PBEsol+D3(BJ) gives Al3P2As (space group P3m1) a computed widest gap near the Fermi level of 1.232 eV and a computed gap between filled and empty levels of 1.232 eV.
DD-r²SCANH predicts that Cd5STe4 (space group I-4m2) has a computed widest gap near the Fermi level of 1.773 eV and a computed gap between filled and empty levels of 1.773 eV.
r2SCAN meta-GGA predicts that a neutral Br vacancy in TlCdSbBr6 (space group P312) (27-atom cell) has a computed widest gap near the Fermi level of 1.309 eV and a computed gap between filled and empty levels of 1.309 eV.
DFT-LDA predicts that ZnMg7O8 (space group Cm) has a computed widest gap near the Fermi level of 2.853 eV and a computed gap between filled and empty levels of 2.853 eV.
HSE06 hybrid DFT predicts that chalcopyrite zinc germanium nitride has a computed widest gap near the Fermi level of 3.019 eV and a computed gap between filled and empty levels of 3.019 eV. When ZnGeN2 (Pna21) is measured, the band gap is 3.4 eV (vapor-liquid-solid grown, photoluminescence).
HISS predicts that a neutral As-on-Ga antisite (next to 2 As and 2 P) in Ga3PAs2 (space group C2221) (24-atom cell) has a computed widest gap near the Fermi level of 0.219 eV and a computed gap between filled and empty levels of 0.167 eV.
HSE06 hybrid DFT predicts that SnGe6Si (space group Amm2) has a computed widest gap near the Fermi level of 0.256 eV and a computed gap between filled and empty levels of 0.256 eV.
HSE06 hybrid DFT gives CaSc2MoO6 (space group R3) (remark: doubtful: the cell's symmetry or starting geometry may have kept it from a lower structure) a computed widest gap near the Fermi level of 2.373 eV and a computed gap between filled and empty levels of 1.569 eV.
mBJ gives a neutral O interstitial in HfBa6O8 (space group Fm-3m) (30-atom simulation cell) a computed widest gap near the Fermi level of 4.204 eV and a computed gap between filled and empty levels of 4.204 eV.
M06-2X gives ZnBa2S3 (space group Pnma) a computed widest gap near the Fermi level of 4.985 eV and a computed gap between filled and empty levels of 4.985 eV. Experiment gives it a band gap of 3.18 eV (powder, optical absorption spectrum).
HSE06 hybrid DFT predicts that As at the S position in SnCdAg2S4 (space group I-42m) (substitution level 1/16) has a computed widest gap near the Fermi level of 0.571 eV and a computed gap between filled and empty levels of 0.000 eV.
HSE06 hybrid DFT predicts that Pb at the Al position in Al2AsSb (space group I-42d) (substitution level 1/20) has a computed widest gap near the Fermi level of 1.218 eV.
vdW-DF predicts that Ba at the Rb position (site 2 of 2) in Rb2Po3 (space group Cc) (substitution level 1/12) has a computed widest gap near the Fermi level of 0.294 eV and a computed gap between filled and empty levels of 0.000 eV.
r²SCAN0 gives Au substituting for Zn (site 2 of 2) in Zn3WN4 (space group Pmn21) (1 in 12) a computed widest gap near the Fermi level of 2.316 eV, a computed gap between filled and empty levels of 1.817 eV, a net spin moment of the cell of 1 μB and a largest spin moment on one atom of 0.322 μB. Experimentally, undoped Zn3WN4 (Pmn21) has a band gap of 4.0 eV (powder, diffuse reflectance).
DFT-LDA gives monoclinic gallium(III) selenide a computed widest gap near the Fermi level of 0.990 eV and a computed gap between filled and empty levels of 0.990 eV. Experiment gives it a band gap of 1.96 eV (β, 300 K, indirect, electroabsorption).
DFT-LDA predicts that Bi at the Zn position in ZnLiKO2 (space group C2/m) (substitution level 1/6) has a computed widest gap near the Fermi level of 1.660 eV and a computed gap between filled and empty levels of 0.245 eV.